Simulation summary

Crystal & Symmetry & Case & Method & Remark & Result & expt. \\
\hline
LiOH & P4/nmm & - & r²SCAN & - & volume 9 Å³/atom & volume = 9.08 Å³/atom (diffraction) \\
potassium calcium yttrium selenide (K$_{2}$CaY$_{2}$Se$_{5}$) & R3m & compare: mixture & GGA-PBEsol & - & volume in PBEsol 27.80 Å³ per atom; formation energy in PBEsol -1.792 eV per atom & - \\
SiTe$_{4}$ & P$\bar{4}$ & - & r²SCAN & - & density 4.86 g/cm³; energy above competing phases 94 meV/atom; cohesive energy 2.72 eV/atom & - \\
uranium hafnium nitride (U$_{4}$HfN$_{5}$) & I4/mmm & - & r²SCAN & - & calculated band gap 0.0 eV & - \\
Pa3ZrS4 & Pm-3m & - & r²SCAN & - & energy of formation -1.7 eV/atom & - \\
LuNi$_{2}$ Laves phase & - & - & r²SCAN & - & shear modulus 58.7 GPa; Young's modulus 155 GPa & - \\
scandium nickel silicide (Sc$_{4}$Ni$_{4}$Si$_{7}$) & I4/mmm & - & r²SCAN & - & net moment 0.0 μB/atom & - \\
Cs$_{2}$TiSb$_{2}$S$_{6}$ & P$\bar{3}$ & - & r2SCAN+rVV10 & - & volume 29 Å³/atom & - \\
SrNiBN & P4/nmm & - & GGA-PBE & - & energy of formation -0.7 eV/atom & - \\
CrO$_{2}$Cl$_{2}$ & Pmmn & - & GGA-PBE & - & energy of formation -1.3 eV/atom & - \\
holmium scandium sulfide (HoScS$_{3}$) & R32 & - & r²SCAN & - & energy of formation -2.3 eV/atom & - \\
scandium gallium telluride (Sc$_{4}$GaTe$_{2}$) & I4/mcm & - & GGA-PBE & - & calculated band gap 0.0 eV & - \\
Y$_{2}$Zn$_{2}$In intermetallic & P4/mbm & - & r²SCAN & - & energy of formation -0.5 eV/atom & - \\
KPt$_{4}$Sn$_{2}$ intermetallic & I4/mcm & - & GGA-PBE & - & density 11.84 g/cm³; cohesive energy 4.55 eV/atom; states at Fermi level 0.39 per eV per atom & - \\
LiMg2Mn3O8 & Cm & - & r2SCAN+U & - & volume 10 Å³/atom & - \\
AlF3 & Pm-3m & - & r²SCAN & - & density 3.00 g/cm³; energy above competing phases 10 meV/atom; cohesive energy 5.42 eV/atom & AlF3 (R-3c): cohesive energy = 2067.5 kJ/mol, or 5.3571 eV per atom (298 K, standard enthalpy of atomisation); AlF3 (trigonal, R-3c): density = 3.1 g/cm³ \\
barium cobalt oxide (Ba$_{2}$Co$_{2}$O$_{5}$) & P2$_{1}$/c & - & r2SCAN+U & - & density 5.52 g/cm³ & - \\
nickel titanium iridium oxide (Ni$_{2}$TiIrO$_{6}$) & R3 & - & r²SCAN & - & volume 10 Å³/atom & - \\
LiSnTeI & P4/mmm & gap: HSE06, wavelength: 589, thickness: 500 & r2SCAN+rVV10 with independent particles and HSE06's gap & - & electronic permittivity by independent particles 24.58 & - \\
sodium barium gadolinium telluride (NaBa$_{2}$GdTe$_{4}$) & I4/mmm & - & r2SCAN+rVV10 & - & energy of formation -1.7 eV/atom & - \\
gadolinium platinum boride (Gd$_{2}$Pt$_{12}$B$_{5}$) & P1 & - & r²SCAN & the magnetic order is undecided & net moment 0.0 μB/atom & - \\
Mg3MnO4 & R-3m & - & r2SCAN+U & - & largest atomic moment 4.22 μB; magnetisation 0.00 T; lead of parallel spins over the best other order -52 meV per magnetic atom & - \\
Sr2TiReO6 & P4/mcc & - & r2SCAN+U & - & net moment 0.0 μB/atom & - \\
Ba$_{2}$MnZn$_{2}$Sb$_{2}$O$_{2}$ & I4/mmm & - & r²SCAN & - & density 6.31 g/cm³; cohesive energy 3.77 eV/atom; states at Fermi level 0.044 per eV per atom & - \\